Pt2SeS3 (space group C2/m, no. 12) | hybrid DFT (HSE06) | calculated least direct gap: 1.84 eV | calculated band gap with spin-orbit coupling: 1.47 eV | calculated least direct gap with spin-orbit coupling: 1.85 eV
La6CoPtIn2 (space group P-1, no. 2) | DFT (r2SCAN) | nearest neighbours (La–Co): 2.56 Å | nearest neighbours (La–Pt): 2.87 Å | nearest neighbours (La–In): 3.33 Å
Au6ZnIn (space group P4/mmm) | DFT (r2SCAN) | field gradient Vzz (Zn): -0.17 ×10²¹ V/m² | field gradient's asymmetry (Zn): 0.00 | quadrupole coupling size (Zn): 0.502 MHz | highest NQR line (Zn): 0.151 MHz | field gradient Vzz (In): 1.12 ×10²¹ V/m² | field gradient's asymmetry (In): 0.00
Sm3Mn4Sn4 (space group Immm, no. 71) | DFT (r2SCAN) | electrons per atom (filled shells, Sm 5d): 2.3 | band centre from the Fermi level (filled shells, Sm 5d): -2.18 eV | electrons per atom (filled shells, Mn 3d): 5.5 | band centre from the Fermi level (filled shells, Mn 3d): -3.30 eV | electrons per atom (filled shells, Sn 5s): 1.4 | band centre from the Fermi level (filled shells, Sn 5s): -7.96 eV
Ce5Al (space group P6/mmm, no. 191) | DFT (r2SCAN) | mean Bader charge (Ce): 0.18 e | mean Bader charge (Al): -0.92 e
H14SiC4N2F6 (space group P-1, no. 2) | r2SCAN+rVV10 | volume: 7.9 Å³/atom [expt.: volume 8.58 Å³/atom (296 K, diffraction)]
GaTa4Te4Se4 (space group F-43m, no. 216) | r2SCAN+rVV10 | density: 8.31 g/cm³
Ba2Ag(PO4)2 (space group C2/m) | hybrid DFT (HSE06) | calculated band gap: 2.21 eV
Ag2Au6Ga (space group Immm, no. 71) | DFT (r2SCAN) | nearest neighbours (Au–Ga): 2.60 Å | nearest neighbours (Ag–Au): 2.81 Å
SrCaMg6 (space group Amm2, no. 38) | DFT (r2SCAN) | interband ε2 (3 eV): 3.6 | interband ε2 (5 eV): 2.0
AcCr(PO4)2 (space group P-3, no. 147) | r2SCAN+U | electrons per atom (filled shells, P 3p): 1.0 | band centre from the valence band top (filled shells, P 3p): -5.66 eV | electrons per atom (filled shells, O 2p): 4.9 | band centre from the valence band top (filled shells, O 2p): -3.35 eV
CaLa2SiN (space group P4/mmm, no. 123) | DFT (r2SCAN) | reflectance (450 nm): 44 % | reflectance (550 nm): 38 % | reflectance (633 nm): 38 % | reflectance (650 nm): 37 %
NiHfTe (space group Cmcm, no. 63) | r2SCAN+rVV10 | interband ε2 (3 eV): 10 | interband ε2 (5 eV): 11
Zr8Co2C (space group C2/m, no. 12) | DFT (r2SCAN) | formation energy: -0.27 eV/atom
Hf2ZrInC (space group P4/mmm, no. 123) | DFT (r2SCAN) | wavelength (dip in reflectance): 690 nm | reflectance (dip in reflectance): 42 %
ZrTeS (space group C2/m) | r2SCAN+rVV10 | reflectance (450 nm): 29 % | reflectance (550 nm): 42 % | reflectance (633 nm): 46 % | reflectance (650 nm): 46 %